[LDA] B2 cobalt aluminide (remark: without LO-TO splitting): highest phonon wavenumber at q = 0 (without LO–TO splitting) = 349 cm⁻¹
[revPBE] ScInO3 [Pm-3m] (remark: without LO-TO splitting): highest phonon wavenumber at q = 0 (without LO–TO splitting) = 616 cm⁻¹
[PET-OMAD-S (machine-learned potential)] tetragonal GaAlSb2 [P-4m2, No. 115], at 2 GPa (remark: without LO-TO splitting): highest phonon wavenumber at q = 0 (without LO–TO splitting) = 336 cm⁻¹
[PET-OMat-S (machine-learned potential)] Sc2FeSe4 [Fd-3m] (remark: without LO-TO splitting): highest phonon wavenumber at q = 0 (without LO–TO splitting) = 253 cm⁻¹
[PBEsol] hexagonal tungsten dinitride [P-6m2, No. 187] (remark: without LO-TO splitting): highest phonon wavenumber at q = 0 (without LO–TO splitting) = 1092 cm⁻¹
[PET-OMat-S (machine-learned potential)] rhombohedral K2MoCl3Br3 [R3m, No. 160] (remark: without LO-TO splitting): highest phonon wavenumber at q = 0 (without LO–TO splitting) = 305 cm⁻¹
[MACE-MPA-0 (machine-learned potential)] rhombohedral Sb2Ga3P5 [R3m, No. 160] (remark: without LO-TO splitting): highest phonon wavenumber at q = 0 (without LO–TO splitting) = 355 cm⁻¹
[MACE-MPA-0 (machine-learned potential)] monoclinic CuCd2Al [Pm, No. 6] (remark: without LO-TO splitting): highest phonon wavenumber at q = 0 (without LO–TO splitting) = 264 cm⁻¹
[SevenNet-0 (machine-learned potential)] tetragonal Ca2TiSnO6 [P4/mmm, No. 123] (remark: without LO-TO splitting): highest phonon wavenumber at q = 0 (without LO–TO splitting) = 825 cm⁻¹
[PET-OMat-S (machine-learned potential)] InBP2 [P-4m2] (remark: without LO-TO splitting): highest phonon wavenumber at q = 0 (without LO–TO splitting) = 618 cm⁻¹
[PBEsol] β-molybdenum disilicide [P6_222, No. 180] (remark: without LO-TO splitting): highest phonon wavenumber at q = 0 (without LO–TO splitting) = 416 cm⁻¹ [experiment: MoSi2 (I4/mmm): highest zone-centre phonon = 440 cm⁻¹ (Raman scattering)]
[PBE] tetragonal LiBiGe2O6 [P4/mmm, No. 123] (remark: without LO-TO splitting): highest phonon wavenumber at q = 0 (without LO–TO splitting) = 817 cm⁻¹
[PBE] indium phosphide, +3.6% shear deformation between [110] and [001] (remark: without LO-TO splitting): highest phonon wavenumber at q = 0 (without LO–TO splitting) = 287 cm⁻¹ [experiment: unstrained InP (zinc blende, F-43m): highest zone-centre phonon = 305 cm⁻¹ (single crystal, 300 K, Raman scattering)]
[PBE] cubic BaSrHf2O6 [Fm-3m, No. 225] (remark: without LO-TO splitting): highest phonon wavenumber at q = 0 (without LO–TO splitting) = 816 cm⁻¹
[SevenNet-l3i5 (machine-learned potential)] La6ZnSnC2 [P4/mmm] (remark: without LO-TO splitting): highest phonon wavenumber at q = 0 (without LO–TO splitting) = 338 cm⁻¹
[PBE] delafossite cuprous aluminate [R-3m, No. 166], biaxial ε∥ = -2.4%, (0001) plane (remark: without LO-TO splitting): highest phonon wavenumber at q = 0 (without LO–TO splitting) = 746 cm⁻¹ [experiment: unstrained CuAlO2 (delafossite 3R, R-3m): highest zone-centre phonon = 773 cm⁻¹ (powder, 300 K, Raman spectroscopy)]
[PBEsol] cubic calcium titanate (remark: without LO-TO splitting): highest phonon wavenumber at q = 0 (without LO–TO splitting) = 588 cm⁻¹
[LDA] hexagonal YGa2 [P6/mmm, No. 191], under uniaxial strain of +3% in the [0001] direction, other dimensions fixed (remark: without LO-TO splitting): highest phonon wavenumber at q = 0 (without LO–TO splitting) = 283 cm⁻¹
[PBEsol] monoclinic Sc6GaN7 [C2/m, No. 12] (remark: without LO-TO splitting): highest phonon wavenumber at q = 0 (without LO–TO splitting) = 649 cm⁻¹
[PET-OMAD-S+D3(BJ) (machine-learned potential)] CdF2 [P42/mnm], at 2.5 GPa (remark: without LO-TO splitting): highest phonon wavenumber at q = 0 (without LO–TO splitting) = 484 cm⁻¹ [experiment: CdF2 (Fm-3m) at ambient pressure: highest zone-centre phonon = 315 cm⁻¹ (300 K, Raman scattering)]
[PBEsol] AgBiS2 [R-3m], +1.2% uniaxial strain along [11-20] (remark: without LO-TO splitting): highest phonon wavenumber at q = 0 (without LO–TO splitting) = 250 cm⁻¹
[LDA] hexagonal PbZnBiBr [P-6m2, No. 187] (remark: without LO-TO splitting): highest phonon wavenumber at q = 0 (without LO–TO splitting) = 314 cm⁻¹
[optB88-vdW] MoWTe4, sheet, +1.5% biaxial strain in its plane (remark: without LO-TO splitting): highest phonon wavenumber at q = 0 (without LO–TO splitting) = 267 cm⁻¹
[r2SCAN] cubic Laves phase ZrMo2, biaxial ε∥ = +0.8%, (001) plane (remark: without LO-TO splitting): highest phonon wavenumber at q = 0 (without LO–TO splitting) = 318 cm⁻¹
[PET-OMAD-S (machine-learned potential)] InGaN2 [P3m1] (remark: without LO-TO splitting): highest phonon wavenumber at q = 0 (without LO–TO splitting) = 640 cm⁻¹
[SevenNet-0 (machine-learned potential)] monoclinic Y2HfGeO7 [Cm, No. 8] (remark: without LO-TO splitting): highest phonon wavenumber at q = 0 (without LO–TO splitting) = 870 cm⁻¹
[MACE-MPA-0 (machine-learned potential)] MnFe2Co [P-6m2] (remark: without LO-TO splitting): highest phonon wavenumber at q = 0 (without LO–TO splitting) = 214 cm⁻¹
[MACE-MPA-0 (machine-learned potential)] TiNb2CN2 [P-3m1] (remark: without LO-TO splitting): highest phonon wavenumber at q = 0 (without LO–TO splitting) = 506 cm⁻¹
[PBE+D3] rhombohedral InGaS2 [R3m, No. 160] (remark: without LO-TO splitting): highest phonon wavenumber at q = 0 (without LO–TO splitting) = 323 cm⁻¹
[r²SCAN+D3(BJ)] hexagonal GeSiC2 [P-6m2, No. 187] (remark: without LO-TO splitting): highest phonon wavenumber at q = 0 (without LO–TO splitting) = 941 cm⁻¹
[LDA] cubic La2RuCoO6 [Fm-3m, No. 225] (remark: without LO-TO splitting): highest phonon wavenumber at q = 0 (without LO–TO splitting) = 674 cm⁻¹
[PET-MAD-S 1.6 (machine-learned potential)] trigonal TaSiC2 [P3m1, No. 156] (remark: without LO-TO splitting): highest phonon wavenumber at q = 0 (without LO–TO splitting) = 846 cm⁻¹